With HSE06, we obtain for In2NaRbTe4 (P4/nbm) a computed energy gap of 1.49 eV.
Calculations on Au2Cs3N12Rb3 (C2/m) (gap: HSE06, wavelength: 589, thickness: 500) with r2SCAN+rVV10 with independent particles and HSE06's gap yield an electronic contribution to the relative permittivity at the independent-particle level of 4.33.
Calculations on La3Zr2TaF22 (I4/mmm) with a learned potential, on a structure that the potential relaxed and DFT didn't yield an equilibrium volume V_0 from ML force field relaxation only (no DFT relaxation) of 19.95 Å^3/atom, a MLFF formation energy E_form of the MLFF-optimised structure without DFT re-optimisation of -3.950 eV atom⁻¹ and a MLIP energy above competing phases (MLIP-relaxed structure, no DFT relaxation) of 114 meV per atom.
With PET-OMat, harmonic (on a structure that the potential relaxed and DFT didn't), we obtain for MnOPTh (P4/nmm) a lowest Γ-point optical phonon frequency from a machine-learned potential (negative if imaginary) of 89 cm-1, a MLIP highest zone-center phonon frequency without the non-analytical correction of 480 cm-1, a phonon ω_min over cell-doubling q (ML potential, < 0 if imaginary) of 46 cm-1, a largest imaginary phonon frequency from a machine-learning potential (given as negative, 0 if none) of 0 cm-1, a MLIP maximum phonon frequency of 532 cm-1 and a ⟨ω_ph⟩ (ML potential) of 252 cm-1.
Calculations on K3NaO12Tc2W2 (P63/mmc) with r2SCAN+rVV10 yield a crystal density of 6.01 g/cc, an E_compound − E_competing phases of 35 meV per atom and an E_coh of 5.57 eV atom⁻¹.
With r2SCANh, we obtain for CuS7SnY3 (P63) a magnetization M of 0.00 μB/atom.
Calculations on Cl6CrRb2V (I4/mmm) with r2SCAN+rVV10 yield a computed E_g^dir of 0.65 eV.
With HSE06, we obtain for Zn2SnSeS3 (Cm) a computed E_g^dir of 2.00 eV and a crystal density of 4.30 g/cc.
With r2SCAN+U, we obtain for CaNiO6Tc2 (R3) a largest atomic magnetic moment of 1.68 μ_B, a volume magnetization μ_0M of 0.21 T and an E(lowest non-FM order) − E(FM) of -157 meV per magnetic atom.
With HSE06, we obtain for CuLi3Mg2Se4 (I-42m) a computed energy gap of 2.86 eV.
Calculations on AlLiO8S2 (P-4) with HSE06 yield a magnetization M of 0.00 μB/atom.
Calculations on CsF12Na3Th2 (P3) with r2SCAN yield a computed energy gap of 7.40 eV.
With GW (G0W0 from r2SCAN), we obtain for α-O2Te (P41212) (start: r²SCAN) a computed energy gap of 4.59 eV. As measured, it has an optical gap of 3.75 eV (α).
Calculations on PaSi3 (Pm-3m) with r2SCAN yield an elastic shear modulus of 89 GPa and an elastic modulus (E) of 216 GPa.
Calculations on K2MnSe2 (Ibam) with PBE yield a magnetization M of 0.00 μB/atom.
With r2SCAN, we obtain for S2TlZr (P63/mmc) a crystal density of 6.18 g/cc, an E_coh of 4.78 eV atom⁻¹ and a DOS(E_F) of 0.52 per eV per atom.
With r2SCAN+rVV10, we obtain for Cs2LiScI6 (P-3m1) a magnetization M of 0.00 μB/atom.
Calculations on Cs2BaCl4 (I-42d) with r2SCAN+rVV10 yield a magnetization M of 0.00 μB/atom.
Calculations on Ti2VO5 (C2/c) with r2SCAN+U yield a crystal density of 4.40 g/cc and an E_compound − E_competing phases of 11 meV per atom.
With G0W0 with the Wannier-Mott model (from r2SCAN), we obtain for Ba3SiO3 (I-42m) a lowest direct exciton energy (G0W0+BSE) of 1.40 eV.
Calculations on LiFePO4 (Cmcm) with r2SCAN+U yield a maximum altermagnetic splitting ΔE_max of 0.01 eV, an average altermagnetic spin splitting of 0.003 eV and an energy of the lowest non-altermagnetic order relative to the lowest altermagnetic order of 0.5 meV per magnetic atom.
With r2SCAN, we obtain for C2Li2O6Pd (P-1) (spin-paired calculation) a computed energy gap of 2.13 eV.
Calculations on Heusler GeMnRh2 with PBE yield a crystal density of 9.88 g/cc, an E_compound − E_competing phases of -18 meV per atom, an E_coh of 5.18 eV atom⁻¹ and a DOS(E_F) of 0.53 per eV per atom.
With r2SCAN+U, we obtain for CrF3Ir2MnO5 (Pca21) (remark: the magnetic order is undecided) a magnetization M of 0.00 μB/atom.
Calculations on CrF4Li (P3) with r2SCAN yield a formation energy per atom of -3.10 eV atom⁻¹.
Calculations on F5Hg4Na (I4/mmm) with r2SCAN yield a formation energy per atom of -1.58 eV atom⁻¹.
With r2SCAN+U, we obtain for Cl3RbV (P63/mmc) a volume of 26.2 Å^3/atom. Measurements on Cl3RbV (P63/mmc) find a volume of 25.77 Å³/atom (diffraction).
With r2SCAN, we obtain for Ni2Si (Pnma) an incompressibility of 215 GPa. Measurements on it find a bulk modulus of 147 GPa (Pbnm, third-order Birch-Murnaghan fit to 75 GPa, X-ray diffraction).
With r2SCAN, we obtain for TiSn2O4 (P21/c) a computed energy gap of 1.80 eV. In experiments on TiSn2O4 (P42/mbc), the band gap is 1.5 eV (powder, surface photovoltage spectroscopy).
Calculations on Cl6Cs2Sb (C2/m) with HSE06 yield a computed E_g^dir of 0.98 eV.
Calculations on Fe3O7TiTl (P312) with r2SCAN+U yield a volume of 13.5 Å^3/atom.
With PBE, we obtain for Br2Cl4Cs3Gd (C2/c) a formation energy per atom of -2.11 eV atom⁻¹.